DFT results

- ordered In0.5Ga0.5Sb0.5P1.5 (space group P3m1): PET-OMAD-S (machine-learned potential) volume 24.4 Å³ per atom
- CsCl-type IrAl, at 2 GPa: DFT-PBEsol volume 13.3 Å³ per atom
- CuPt-type In0.5Al0.5P: PET-OMat-S+D3(BJ) (machine-learned potential) volume 22.8 Å³ per atom
- zinc-blende ZnS, -0.75% uniaxial strain along [111]: DFT-PBEsol volume 19.1 Å³ per atom [experimental value: unstrained ZnS (F-43m): volume = 19.09 Å³/atom (diffraction)]
- InAl2N3 (space group P3m1): DFT-PBE volume 12.4 Å³ per atom
- antiperovskite Ca3NSb: PET-OMAD-S (machine-learned potential) volume 22.1 Å³ per atom [experimental value: volume = 22.87 Å³/atom (diffraction)]
- Al1 Sb1, +1.5% uniaxial strain along [111]: optB88-vdW volume 30.4 Å³ per atom [experimental value: unstrained Al1 Sb1 (F-43m): volume = 28.86 Å³/atom (diffraction)]
- stishovite (SiO2) (space group P42/mnm), at 16 GPa: DFT-PBEsol volume 7.5 Å³ per atom [experimental value: SiO2 (P42/mnm) at ambient pressure: volume = 7.77 Å³/atom (diffraction)]